First-principles data

| crystal | space group | system | experiment | method | remark | result |
|---|---|---|---|---|---|---|
| NbN | P63mc, hexagonal | - | - | WC | doubtful: it includes the strain energy of another functional's geometry | energy relative to the rocksalt structure 270.5 meV/atom |
| L1₀-ordered AgAu | - | -1% uniaxial strain along [100] | - | r²SCAN | - | lattice constant c 4.201 Å; density 14.56 g/cm³; mean distance to the nearest neighbour 2.857 Å; shortest distance from Ag to its first shell of neighbours 2.857 Å; longest distance from Ag to its first shell of neighbours 2.924 Å; mean transverse strain 0.449 % |
| TaSbV2O10 | P4, tetragonal | -0.8% biaxial strain in the (001) plane | - | GGA-PBEsol | - | volume 12 Å³ per atom |
| SnWTe8 | P422, tetragonal | - | - | GGA-PBEsol | - | volume 33 Å³ per atom |
| CrPCl | P-6m2 | at 4 GPa | - | rev-vdW-DF2 | - | lattice constant a 3.392 Å; lattice constant c 10.93 Å; density 3.611 g/cm³; mean distance to the nearest neighbour 2.382 Å; shortest distance from P to its first shell of neighbours 2.266 Å; longest distance from P to its first shell of neighbours 2.277 Å |
| Cs2TaNbO6 | Pmm2, orthorhombic | - | - | WC | doubtful: it includes the strain energy of another functional's geometry | energy of formation -2.7 eV per atom |
| InBNP | P3m1, trigonal | - | - | r2SCAN+D3(BJ)-ATM | - | elastic constant C44 51.36 GPa; Poisson's ratio (Hill average) 0.260; longitudinal speed of sound in a polycrystal 6.931 km/s; transverse speed of sound in a polycrystal 3.946 km/s; elastic Debye temperature 544.8 K |
| WSTe | P-6m2, hexagonal | -1.2% biaxial strain in the (0001) plane | - | PBE+D3(BJ) | - | lattice constant a 3.271 Å; lattice constant c 13.03 Å; density 9.447 g/cm³; mean distance to the nearest neighbour 2.565 Å; shortest distance from Te to its first shell of neighbours 2.697 Å; longest distance from Te to its first shell of neighbours 2.697 Å |
| Li2H2OSe | Pm | - | - | PBE+D3(BJ) | - | energy of formation -1.0 eV per atom |
| L10 PtZn | - | -1% biaxial strain in the (001) plane | unstrained PtZn (P4/mmm): volume 14.40 Å³/atom (diffraction) | PET-OMat-S (machine-learned potential) | - | volume 15 Å³ per atom |
| SnGe | P63/mmc, hexagonal | - | - | GFN1-xTB (tight binding) | doubtful: it relaxed to a cell whose proportions differ from the given one's by over 8% | lowest optical phonon at the zone centre (negative if imaginary) 103.0 cm⁻¹ |
| PtNiGeSi | Pmn21 | on the lattice of PtPdGeSi | - | GGA-PBEsol | - | density of states within about 0.2 eV of the Fermi level 0.328 states/eV per atom |
| SiC | P-6m2 | +1.2% biaxial strain in the (0001) plane | unstrained SiC (α, wurtzite, P63mc): electron mass 0.6 m_e | DFT-LDA | - | mean electron mass 0.32 electron masses |
| epsilon-W2C | - | -1.2% biaxial strain in the (10-10) plane | unstrained W2C (hexagonal): band gap 0 eV (a metal, no gap) | GGA-PBE | - | computed band gap 0.0 eV |
| AsSbSe2Te | - | sheet | - | PW91 | - | computed smallest direct gap 0.904 eV |
| K2TaBiO6 | Amm2 | - | - | GGA-PBEsol | - | energy of formation -1.9 eV per atom |
| Cd2SSe | P3m1 | - | - | GGA-PBE | - | computed band gap 0.6 eV |
| CoAg2Cu | P2/m, monoclinic | -1.6% biaxial strain in the (010) plane | - | GGA-PBEsol | - | volume 14 Å³ per atom |
| LiIn | Pm-3m, cubic | - | - | DFT-LDA | without LO-TO splitting | top optical phonon 313 cm⁻¹ |
| ZrAg | Pm-3m, cubic | - | - | DFT-LDA | - | energy of formation 0.0 eV per atom |
| CaGe2 | P-3m1 | - | - | GGA-PBE | doubtful | shear modulus (Hill average) 22.84 GPa; Young's modulus (Hill average) 59.47 GPa; Poisson's ratio (Hill average) 0.302; longitudinal speed of sound in a polycrystal 4.302 km/s; transverse speed of sound in a polycrystal 2.292 km/s; elastic Debye temperature 265.8 K |
| Mn2PdAg3O6 | C2/m, monoclinic | - | - | r²SCAN | - | net moment 0.0 μB per atom |
| B2 MgAg | - | - | C44 47.55 GPa (beta', single crystal, 300 K) | GGA-PBEsol | - | elastic constant C44 55.98 GPa; Drude plasma energy (mean over directions) 8.510 eV; resistivity times mean free path, ρλ (mean over directions) 9.132 10⁻¹⁶ Ω m²; Poisson's ratio (Hill average) 0.314; longitudinal speed of sound in a polycrystal 4.291 km/s; transverse speed of sound in a polycrystal 2.233 km/s |
| InGaTe2 | P-6m2, hexagonal | - | - | SevenNet-l3i5 (machine-learned potential) | doubtful: it includes the strain energy of another functional's geometry | energy of formation -0.3 eV per atom |